α-CdCrO4: calculated and measured properties

Density
- experiment: 4.5 g/cm³ (orthorhombic, 298 K)
- experiment: 4.42 g/cm³
- calculated, r²SCAN: 4.41 g/cm³
- calculated, GGA-PBE: 4.19 g/cm³
- calculated, r2SCAN+rVV10: 4.52 g/cm³
- calculated, r2SCAN+U: 4.41 g/cm³
- calculated, HSE06+D3: 4.51 g/cm³

Volume
- experiment: 14.29 Å³/atom (diffraction)
- calculated, r2SCAN+U: 14.33 Å³/atom
- calculated, r2SCAN+rVV10: 13.99 Å³/atom
- calculated, r²SCAN: 14.33 Å³/atom
- calculated, GGA-PBE: 15.1 Å³/atom
- calculated, HSE06+D3: 14.03 Å³/atom